First-principles data

NbV2C (space group Cmcm) by HSE06 hybrid DFT -> density of states within about 0.2 eV of the Fermi energy 0.281 states/eV per atom, Voigt–Reuss–Hill shear modulus 168.8 GPa, Young's modulus (Voigt–Reuss–Hill average) 419.7 GPa, Poisson's ratio (Voigt–Reuss–Hill average) 0.243, isotropic aggregate V_P 8.218 km/s, transverse elastic wave velocity in the polycrystal 4.787 km/s
Ni2GaGe (nickel gallium germanide) (space group P6_3/mmc) by MACE-MPA-0 (machine-learned potential) -> B_0 129 GPa
AcHgO6I (space group P312), +2% biaxial strain in the (10-10) plane by r2SCAN+rVV10 -> E_strain 4.307 meV/atom, average in-plane stress (tensile positive) 2.206 GPa
Na2MnSnBr6 (sodium manganese tin bromide) (space group R3) by PET-OMat-S (machine-learned potential) (remark: without LO-TO splitting) -> highest Γ-point phonon frequency 155 1/cm
K3AlP2 (potassium aluminum phosphide) (space group Ibam) by PET-OMAD-S (machine-learned potential) -> mean atomic volume 28.3 Å³/atom; vs lab value: K3AlP2 (P-1): volume 29.67 Å³/atom (diffraction)
Ca2La4Sn2AsN (space group I4/mmm) by SevenNet-l3i5 (machine-learned potential) -> minimum optical phonon frequency ω_min at the Γ point (imaginary modes negative) -49.84 1/cm
LaNiO3 (lanthanum nickel oxide) (space group Imma) by HSE12s -> density of states within about 0.2 eV of the Fermi energy 0.112 states/eV per atom
InGaAl3P5 (indium gallium aluminum phosphide) (space group Imm2) by r2SCAN+SOC -> mean atomic volume 21.4 Å³/atom
BaSr3Ge2Se8 (space group Pm) by DFT (PBEsol) -> mean atomic volume 28.2 Å³/atom
CaCdSi (calcium cadmium silicide) (space group P4/nmm) by r2SCAN meta-GGA -> mass density 4.313 g/cc, avg. NN distance r_NN 2.894 Å, cell parameter a 4.369 Å, lattice parameter c 7.286 Å, mean bond length between the Cd site and its 12 nearest neighbours 3.059 Å
CsKLi2ZrSe4 (space group P2), -3% uniaxial strain along [100], other dimensions held by DFT (PBEsol) -> static ε_r 10.7
GaAlN2 (space group P4/nmm) by rVV10 -> mean atomic volume 9.3 Å³/atom
Cd2PbS2Te (space group Imm2), on the lattice of Cd2HgS2Te by DFT-LDA -> calculated E_gap 0.77 eV
wurtzite MgTe (space group P63mc), -3% uniaxial strain along [11-20], other dimensions held by r2SCAN meta-GGA -> calculated E_gap 3.19 eV; vs lab value: unstrained MgTe (β, wurtzite, P63mc): band gap 3.49 eV (direct)
Ti6AgAl intermetallic (space group P-6m2) by DFT-LDA (remark: doubtful: the average over energy may be far from the value at the Fermi level itself, and can even change the other way) -> density of states within about 0.2 eV of the Fermi energy 1.482 states/eV per atom
YCu4Al2 (space group I4/mmm) by PET-OMat-S (machine-learned potential) -> minimum optical phonon frequency ω_min at the Γ point (imaginary modes negative) 109.4 1/cm